Calculated properties

Formula & Space group & Case & Theory & Theoretical electronic band gap [eV] & lab value \\
\hline
Sr2ZnO6Se & P2_1/c & - & r2SCAN & 2.48 & - \\
SrLi2F4 & I-4 & - & HSE06 & 9.42 & - \\
Fe4Pd & I4/mmm & - & r2SCAN & 0.00 & - \\
Zn2PdSr3Sb4 & Cm & spin-unpolarized & r2SCAN & 0.00 & - \\
Al2TeS5 & Pmc2_1 & - & r2SCAN+rVV10 & 0.86 & - \\
CPN3 & Cmcm & - & r2SCAN+rVV10 & 2.69 & - \\
Ni2SiO5 & P-1 & - & HSE06 & 2.29 & - \\
Sb4Se3S3 & P2_1/m & - & G0W0 with spin-orbit coupling & 1.54 & Sb4Se3S3 (alloy, Pnma): band gap = 1.33 eV (nanostructure, optical absorption) \\
Mn2GeTe4 & P-4m2 & - & HSE06 & 0.68 & - \\
Cs5Au5HgBi4 & C2/m & - & HSE06 & 1.17 & - \\
Sr2Al2HfO7 & P-421m & - & HSE06 & 5.23 & - \\
alpha-AlF3 & R-3c & - & HSE06 & 10.52 & band gap = 11.0 eV (approximate value) \\
Mn2MgTe3 & I-4m2 & - & HSE06 & 3.03 & - \\
FeSrO2 & Cmcm & - & HSE06 & 3.14 & - \\
YLa2Se & P4/nmm & - & r2SCAN & 0.00 & - \\
pyroxene-type GaBiO3 & - & - & HSE06 & 3.11 & - \\